Simulation summary

trigonal SrGeTeO6 (P312); r2SCAN; Debye mean of the sound speeds: 3.56 km/s; highest sound speed in any direction: 7.12 km/s; lowest sound speed in any direction: 2.59 km/s; acoustic impedance of a polycrystal: 31.3 MRayl; least lattice thermal conductivity at 300 K by Cahill's model: 1.06 W/(m K)
GaN; r2SCAN+rVV10; Debye mean of the sound speeds: 4.77 km/s; highest sound speed in any direction: 8.11 km/s; lowest sound speed in any direction: 3.98 km/s; acoustic impedance of a polycrystal: 46.6 MRayl; least lattice thermal conductivity at 300 K by Cahill's model: 1.38 W/(m K); vs measured: mean speed of sound 4.939 km/s (single crystal, average of measured single-crystal elastic constants)
orthorhombic SiS2; rev-vdW-DF2; Debye mean of the sound speeds: 1.52 km/s; highest sound speed in any direction: 7.90 km/s; lowest sound speed in any direction: 0.64 km/s; acoustic impedance of a polycrystal: 7.6 MRayl; least lattice thermal conductivity at 300 K by Cahill's model: 0.47 W/(m K)